{"compound": "3R-MoS2", "space_group": "R3m", "system": "+1.5% biaxial strain in the (0001) plane, other dimensions held", "method": "GFN1-xTB (tight binding)", "remark": "doubtful: it relaxed to a cell whose proportions differ from the given one's by over 8%", "lowest zone-center optical phonon frequency (negative if imaginary) [cm⁻¹]": 232.7}
{"compound": "ferroelectric LiTaO3", "space_group": "R3c", "method": "DFT-PBE", "volume per atom [Å3/atom]": 10.9, "experiment": "volume 10.56 Å³/atom (diffraction)"}